Calculated properties

CuC₁₀N₂H₆Br₆ [P-1]; HSE; calculated min. direct gap 2.99 eV
HgBF₄ [C2/m]; HSE; calculated min. direct gap 4.54 eV; calculated E_g^SOC 4.14 eV; calculated SOC-corrected minimum direct gap 4.53 eV
YInCl4 [C2/c]; HSE; calculated min. direct gap 4.21 eV; calculated E_g^SOC 4.11 eV
MnGaMoO₆ [P4₂nm]; HSE; calculated min. direct gap 1.24 eV
CuNpO₄ [P2₁/c]; r²SCAN; calculated min. direct gap 1.22 eV; calculated E_g^SOC 0.86 eV
Y2Cr2O7 [I41/a]; HSE; calculated min. direct gap 2.26 eV
Ba₂InAsO [P2₁/m]; HSE; calculated min. direct gap 1.22 eV; calculated E_g^SOC 1.01 eV
CaZnH₄ [Cmcm]; r²SCAN; calculated min. direct gap 3.78 eV
ZrBr3 [P63/mcm]; HSE; calculated min. direct gap 1.03 eV
Sr₂LuReO₆ [P-1]; HSE; calculated min. direct gap 1.07 eV
ZnFeF₅ [P2₁/c]; r2SCAN+U; calculated min. direct gap 3.39 eV
Cs₂NaYAt₆ [Fm-3m]; HSE; calculated min. direct gap 3.62 eV; calculated E_g^SOC 2.94 eV; calculated SOC-corrected minimum direct gap 2.94 eV
Bi3SbTe6 [R-3m]; GW (G0W0 from r2SCAN); calculated min. direct gap 0.76 eV; quasiparticle renormalization factor Z at the VBM 0.76; renormalisation factor Z at the conduction-band minimum 0.77
LiMgVO4 [Cmcm]; HSE; calculated min. direct gap 5.22 eV; calculated E_g^SOC 5.06 eV [experiment: band gap = 3.43 eV (powder, UV-Vis diffuse reflectance)]
C₁₀H₁₀Br₄I₂N₂O₂U [P-1]; HSE; calculated min. direct gap 3.52 eV; calculated E_g^SOC 3.06 eV; calculated SOC-corrected minimum direct gap 3.06 eV
zirconium dioxide [C2/m]; HSE; calculated min. direct gap 6.29 eV; calculated E_g^SOC 6.03 eV [experiment: ZrO2 (monoclinic, P21/c): smallest direct gap = 5.3 eV (electron energy loss spectroscopy); ZrO2 (phase not stated): band gap = 5.8 eV (indirect)]
TiCoBeGa [F-43m]; HSE; calculated min. direct gap 1.83 eV; calculated E_g^SOC 0.77 eV
FeSb₂F₈ [P-1]; HSE; calculated min. direct gap 3.97 eV; calculated E_g^SOC 3.88 eV
C17H15BrN2O2 [P-1]; HSE; calculated min. direct gap 3.76 eV; calculated E_g^SOC 3.76 eV
BaLaCuSe3 [Pnma]; r2SCAN+rVV10; calculated min. direct gap 1.12 eV
Rb₃CmV₂O₈ [P-3m1]; HSE; calculated min. direct gap 4.79 eV; calculated E_g^SOC 4.08 eV
Sr₂VMoO₆ [Cmmm]; r2SCAN+U; calculated min. direct gap 0.73 eV
C9H5CrNO4 [P21/c]; r2SCAN+rVV10; calculated min. direct gap 1.72 eV
Ca₃MoO₆ [R-3]; GW (G0W0 from r2SCAN); calculated min. direct gap 4.57 eV; quasiparticle renormalization factor Z at the VBM 0.73; renormalisation factor Z at the conduction-band minimum 0.78; calculated E_g^SOC 4.56 eV; calculated SOC-corrected minimum direct gap 4.56 eV
Tl₄BiCl₇ [C2/m]; r2SCAN+rVV10; calculated min. direct gap 2.12 eV; calculated E_g^SOC 1.57 eV
Pr₃IrO₇ [Cmcm]; HSE (remark: 4f levels left out); calculated min. direct gap 1.37 eV [experiment: optical gap = 0.5 eV (roughly, at room temperature, from the optical conductivity, on a single crystal)]
Fr₂PuBr₆ [Fm-3m]; HSE; calculated min. direct gap 2.41 eV
Na3RuCl7 [Cm]; HSE; calculated min. direct gap 1.84 eV
PbCuF₄ [I4/mcm]; r2SCAN+U; calculated min. direct gap 2.66 eV; calculated E_g^SOC 2.56 eV
La2Ti3O9 [I23]; HSE; calculated min. direct gap 3.46 eV; calculated E_g^SOC 3.44 eV
CsRbPtS₂ [Imm2]; r2SCAN+rVV10; calculated min. direct gap 2.04 eV; calculated E_g^SOC 1.49 eV
Ca2Ga2Se2S3 [P-3m1]; HSE; calculated min. direct gap 1.87 eV; calculated E_g^SOC 1.84 eV